Calculated properties

Al2GaInO6 (R3), -3.6% biaxial strain in the (0001) plane by GGA-PBEsol => mean atomic volume 9.3 Å^3/atom
AlIn2N3 (Immm) by optB88-vdW => mean atomic volume 11.8 Å^3/atom
hexagonal NiSb by GGA-PBE => mean atomic volume 17.7 Å^3/atom; vs measured: volume 17.22 Å³/atom (diffraction)
NbSiO4 (Cmmm) by AM05 => mean atomic volume 9.7 Å^3/atom
cubic PbCsBr3, at 0.5 GPa by GGA-PBE => mean atomic volume 42.3 Å^3/atom; vs measured: PbCsBr3 (Pm-3m) at ambient pressure: volume 40.45 Å³/atom (diffraction)
ordered Sn0.75Si0.25O2 (P2/m) by r2SCAN meta-GGA => mean atomic volume 11.0 Å^3/atom
Li12Au4SO11 (Amm2), -0.75% uniaxial strain along [010] by PET-MAD-S 1.6 (machine-learned potential) => mean atomic volume 11.2 Å^3/atom
AlGaInP3 (P3m1), P3m1 order with 17% unlike pairs by GGA-PBE => mean atomic volume 22.6 Å^3/atom
SnO (Pmn21), +1% biaxial strain in the (010) plane by MACE-MPA-0+D3(BJ) (machine-learned potential) => mean atomic volume 19.2 Å^3/atom; vs measured: unstrained SnO (P4/nmm): volume 17.48 Å³/atom (diffraction)
ordered CoGe0.25Si0.75 (R3) by PET-MAD-S 1.6 (machine-learned potential) => mean atomic volume 10.8 Å^3/atom
AlGa3B2N6 (Cm), at 5 GPa by r2SCAN meta-GGA => mean atomic volume 9.1 Å^3/atom
TaGeSi (Fdd2) by GGA-PBEsol => mean atomic volume 15.2 Å^3/atom